DFT results

rhombohedral SbAsN$_6$ in R3, +1.5% axial strain in the [11-20] direction by r2SCAN -> atomic volume 11.8 A^3/atom
Pt2ZrS4Te2 in P3m1 by rVV10 -> atomic volume 22.7 A^3/atom
ScZrCu2 in P4mm by PBEsol -> atomic volume 16.7 A^3/atom
RbLiSe in P4/nmm by LDA -> atomic volume 24.5 A^3/atom
cubic MoRuNiAl in F-43m by PBEsol -> atomic volume 13.3 A^3/atom
chalcopyrite copper gallium disulfide by r2SCAN -> atomic volume 18.6 A^3/atom [expt.: volume 18.72 Å³/atom (diffraction)]
trigonal Hf$_2$ZrSeTe$_5$ in P3m1 by HSE06+D3(BJ) -> atomic volume 27.3 A^3/atom
Cd2MnI5Cl in Cm, -1.5% uniaxial strain along [100] by rVV10 -> atomic volume 34.0 A^3/atom
hexagonal TiTaAlN in P-6m2 by MS-B86bl -> atomic volume 13.5 A^3/atom
Mo6As5P in P-62m by r2SCAN -> atomic volume 15.9 A^3/atom
tetragonal TiNbMoAl in P4mm by SevenNet-0 (machine-learned potential) -> atomic volume 16.5 A^3/atom
KVOBr3Cl in P1, +1.5% biaxial strain in the (001) plane by PBEsol -> atomic volume 26.0 A^3/atom